Computed values

r2SCAN+D3(BJ) predicts that bismuth telluride in C2/m has a shear modulus (Hill average) of 13.66 GPa, a Young's modulus (Hill average) of 35.13 GPa and a Poisson's ratio (Hill average) of 0.286. Experimentally, Bi2Te3 (R-3m) has a shear modulus of 18 GPa (polycrystal, 300 K, resonant ultrasound) and a Young's modulus of 32 GPa. MACE-MPA-0 (machine-learned potential) gives GaNb15 in Pm-3m a shear modulus (Hill average) of 18.58 GPa, a Young's modulus (Hill average) of 53.77 GPa, an elastic constant C11 of 241.8 GPa, an elastic constant C12 of 133.5 GPa, an elastic constant C44 of 7.28 GPa and a Poisson's ratio (Hill average) of 0.447. PET-OMAD-S (machine-learned potential) predicts that C5Mo2Si2Ta in P3m1 has a shear modulus (Hill average) of 51.93 GPa, a Young's modulus (Hill average) of 144.5 GPa, an elastic constant C11 of 332.9 GPa, an elastic constant C12 of 142.5 GPa, an elastic constant C13 of 156.1 GPa and an elastic constant C33 of 426.9 GPa. MACE-MPA-0 (machine-learned potential) gives AlLu3Te6 in R-3 a shear modulus (Hill average) of 19.67 GPa, a Young's modulus (Hill average) of 49.45 GPa, an elastic constant C11 of 58.48 GPa, an elastic constant C12 of 16.46 GPa, an elastic constant C13 of 21.30 GPa and an elastic constant C33 of 73.17 GPa. PET-OMat-S (machine-learned potential) predicts that manganese selenide in P63/mmc (remark: not the ground state) has a shear modulus (Hill average) of 27.77 GPa, a Young's modulus (Hill average) of 61.94 GPa, an elastic constant C11 of 68.99 GPa, an elastic constant C12 of 15.97 GPa, an elastic constant C13 of 1.33 GPa and an elastic constant C33 of 67.47 GPa. PET-OMAD-S (machine-learned potential) gives Cs2S2Zn in Ibam a shear modulus (Hill average) of 8.13 GPa, a Young's modulus (Hill average) of 21.67 GPa, a Poisson's ratio (Hill average) of 0.333, a longitudinal speed of sound in a polycrystal of 2.765 km/s, a transverse speed of sound in a polycrystal of 1.383 km/s and an elastic Debye temperature of 147.2 K. MACE-MPA-0 (machine-learned potential) gives AlC3Cr2Hf2 in P63/mmc a shear modulus (Hill average) of 124.1 GPa, a Young's modulus (Hill average) of 303.2 GPa, an elastic constant C11 of 397.8 GPa, an elastic constant C12 of 119.8 GPa, an elastic constant C13 of 117.7 GPa and an elastic constant C33 of 207.3 GPa. PET-OMat-S (machine-learned potential) gives Ni3Si2Zr in C2/m a shear modulus (Hill average) of 76.92 GPa, a Young's modulus (Hill average) of 200.8 GPa, a Poisson's ratio (Hill average) of 0.305, a longitudinal speed of sound in a polycrystal of 6.363 km/s, a transverse speed of sound in a polycrystal of 3.370 km/s and an elastic Debye temperature of 474.3 K. HSE06 predicts that Mg3O4Zn in Cmmm (lattice parameters set to Mg3MnO4 values) has a shear modulus (Hill average) of 100.9 GPa, a Young's modulus (Hill average) of 247.3 GPa, a Poisson's ratio (Hill average) of 0.225, a longitudinal speed of sound in a polycrystal of 8.112 km/s, a transverse speed of sound in a polycrystal of 4.830 km/s and an elastic Debye temperature of 746.2 K. rev-vdW-DF2 predicts that CrMnW2 in Fm-3m (remark: doubtful) has a shear modulus (Hill average) of 120.3 GPa, a Young's modulus (Hill average) of 319.0 GPa, an elastic constant C11 of 482.9 GPa, a Poisson's ratio (Hill average) of 0.325, a longitudinal speed of sound in a polycrystal of 5.611 km/s and a transverse speed of sound in a polycrystal of 2.856 km/s. SevenNet-l3i5 (machine-learned potential) gives BCaNPd in P4/nmm a shear modulus (Hill average) of 39.86 GPa, a Young's modulus (Hill average) of 106.0 GPa, an elastic constant C11 of 131.8 GPa, an elastic constant C12 of 89.72 GPa, an elastic constant C13 of 77.79 GPa and an elastic constant C33 of 181.1 GPa. SevenNet-0 (machine-learned potential) gives BaCa2Ga4 in Immm a shear modulus (Hill average) of 12.81 GPa, a Young's modulus (Hill average) of 34.00 GPa, a Poisson's ratio (Hill average) of 0.327, a longitudinal speed of sound in a polycrystal of 3.441 km/s, a transverse speed of sound in a polycrystal of 1.746 km/s and an elastic Debye temperature of 191.8 K.